CoSiTi (P6̄2m) was studied in DFT (PBEsol), where its unit-cell parameter a equals 5.955 Å and its c equals 3.682 Å.
Within DFT (r2SCAN), the Pd_Cu defect (13-fold site) in Cu₇Ni₂ (P6̄2m) (7.14% Pd) is found to have a unit-cell parameter a of 6.940 Å, a c of 2.478 Å, an average of the 13 shortest interatomic distances from the doping site of 2.593 Å and a relative change in volume per atom of 1.875 %.
Within DFT (r2SCAN), the Y_Sr defect (site 1 of 2) in alpha-O₃SiSr (C2/c) (1 in 6) is found to have a unit-cell parameter a of 12.16 Å, a lattice constant b of 7.206 Å, a c of 10.80 Å, an average of the 8 shortest interatomic distances from the doping site of 2.474 Å and a relative change in volume per atom of -1.449 %.
O3-type NaS₂Ti was studied in DFT (r2SCAN), where its unit-cell parameter a equals 3.533 Å, its c equals 19.96 Å, its density ρ equals 3.116 g/cm^3, its mean nearest-neighbour distance equals 2.562 Å and its smallest interatomic separation equals 2.484 Å. Experiment gives NaS2Ti (R-3m) a = 3.469, c = 20.58 Å (diffraction).